Calculated properties

Within DFT-HSE06, L12 Ni3Fe (space group Pm-3m) is found to have a mean density of states in a window of roughly ±0.4 eV centred on E_F of 0.211 states/eV per atom, a degree of spin polarisation around E_F of 9.77 % and a max. atomic spin moment m_s of 3.569 Bohr magnetons. As measured, it has an ordered moment of 2.97 μB (for Fe, neutron diffraction).
Hf4AuS8 (space group F-43m) was studied in MS-PBEl (remark: doubtful: it includes the strain energy of another functional's geometry), where its formation energy per atom equals -1.33 eV per atom.
Within WC, monoclinic Bi2O2Se(100) (space group C2/c) (d_slab = 16.5 Å) (remark: doubtful: it includes the strain energy of another functional's geometry) is found to have a surface energy σ of 0.20 J m-2.
H incorporated on the N sublattice (H_N) in hexagonal Ti2AlN (space group P63/mmc) (sublattice concentration 1/8) was studied in DFT-HSE06, where its mean density of states in a window of roughly ±0.4 eV centred on E_F equals 0.375 states/eV per atom.
Y3Sc2InN6 (space group Pmm2) was studied in DFT-r2SCAN (remark: doubtful), where its m_e* equals 0.28 m₀.
Within Stillinger-Weber (force field), monoclinic Cd2ZnSeSTe (space group Cm) is found to have a volume per atom of 26.7 Å³/atom.
Within vdW-DF2, sanguite (KCuCl3) (space group P21/c) (remark: not the ground state) is found to have a max. atomic spin moment m_s of 0.492 Bohr magnetons.
A neutral Y vacancy (V_Y) (next to 4 Sc and 8 Y) in tetragonal MgY2Sc (space group P4mm) (32-site supercell, all Δμ = 0 relative to the elemental phases) was studied in DFT-PBEsol, where its defect formation enthalpy ΔH_f equals 2.24 eV.